Formula  Space group  System  Method  Remark  Result  experiment
Ru5Co  Cmmm  -  SevenNet-0 (machine-learned potential)  -  E_form 0.08 eV/atom  -
YSc2Al2N5  R3m  -  LAK  -  hole effective mass m_h* harmonically averaged over directions 0.460 m_e  -
ZnHg6Te7  R3m  -  AM05  -  average volume per atom 34.4 Å³/atom  -
NaLiCoS2  Cm  -  PBEsol+DMFT  -  maximum dynamically screened moment of a d shell in the paramagnetic state 2.797 Bohr magnetons; largest instantaneous d-shell magnetic moment 2.838 Bohr magnetons  -
HfTiS2Se2  P-3m1  -  r2SCAN+rVV10  -  mean density of states in a window of roughly ±0.2 eV centred on E_F 0.214 states/eV per atom  -
Au8Zn2Mg  C2/m  -  SOGGA11  -  mean density of states in a window of roughly ±0.4 eV centred on E_F 0.257 states/eV per atom  -
Ni2AgCu2Al5  C2/m  -  SevenNet-0 (machine-learned potential)  -  G_H 31.07 GPa; Young's modulus (Voigt–Reuss–Hill average) 84.70 GPa; VRH Poisson's ratio 0.363; polycrystalline longitudinal sound velocity 5.066 km/s; transverse sound velocity v_t of the polycrystalline aggregate 2.350 km/s; Debye temperature (elastic) 324.1 K  -
PbMg7S6Se2  P3m1  -  GGA-PBEsol  -  E_form -1.20 eV/atom  -
RbAg2AuS2  C2/c  -  GGA-PBEsol  -  E_form -0.42 eV/atom  -
C6NH6Br3  P21/m  ε_biax = -3% in the (001) plane, all other strains zero  r2SCAN+D3(BJ)  -  mean nearest-neighbor separation 1.297 Å; shortest bond length from H to its first coordination sphere 1.035 Å; distance from hydrogen to the furthest atom in its first coordination sphere 1.084 Å  -
NbIr2Al  Fm-3m  -  GGA-PBEsol  -  mean density of states in a window of roughly ±0.2 eV centred on E_F 1.428 states/eV per atom; average v_F 2.305 10⁵ m/s  -
In2GeTe  I-42d  -  r2SCANh  -  theoretical E_gap 0.57 eV  -
V2Pb  I4/mmm  same cell size and shape as V2Sn  GGA-PBEsol  -  mean density of states in a window of roughly ±0.2 eV centred on E_F 0.662 states/eV per atom; average v_F 2.990 10⁵ m/s  -
MgAs4Se8  C2/m  -  SevenNet-0 (machine-learned potential)  doubtful: it includes the strain energy of another functional's geometry  E_form -0.17 eV/atom  -
Ti5Ni3  Im-3m  -  r²SCAN  -  VRH Poisson's ratio 0.433; polycrystalline longitudinal sound velocity 5.380 km/s; transverse sound velocity v_t of the polycrystalline aggregate 1.847 km/s; Debye temperature (elastic) 259.4 K  -
Na2MnSnS4  I-4  -  LDA  -  average volume per atom 23.5 Å³/atom  -
KErO2  R-3m  ε_[0001] = +1.6%, uniaxial  LDA  -  average v_F 0.366 10⁵ m/s; spin polarization ratio near the Fermi energy -100 %; highest spin magnetic moment among all atomic sites 2.824 Bohr magnetons  -
SiHBr3  P63  P = 2 GPa  HSE06+D3  -  theoretical E_gap 5.77 eV  -
CoPtNi2Al4  I4mm  -  GGA-PBEsol  -  E_form -0.71 eV/atom  -
ordered In0.5Ga0.5S0.5Se0.5  Pmn21  (001)-plane biaxial strain: +1%  r²SCAN  -  distance from sulfur to the furthest atom in its first coordination sphere 2.544 Å; ε_⊥ (normal to the (001) plane) -0.280 %  -
CsKLaBiTe4  P2/m  -  PBEsol+D3(BJ)  doubtful: it includes the strain energy of another functional's geometry  E_form -1.02 eV/atom  -
Fe2Pd3Pt2Ni  Amm2  ε_[010] = -3%, uniaxial  PBEsol+DMFT  -  maximum dynamically screened moment of a d shell in the paramagnetic state 2.699 Bohr magnetons; largest instantaneous d-shell magnetic moment 2.881 Bohr magnetons  -
Nb2MoCo6Al3  P4/mmm  -  MACE-MPA-0 (machine-learned potential)  without LO-TO splitting  maximum zone-center phonon frequency (no LO-TO splitting) 323 cm-1  -
hcp Ar  P63/mmc  -  HSE06+D3  -  theoretical E_g^dir 10.19 eV  Ar (Fm-3m): band gap 14.2 eV (exciton series limit in absorption and reflection)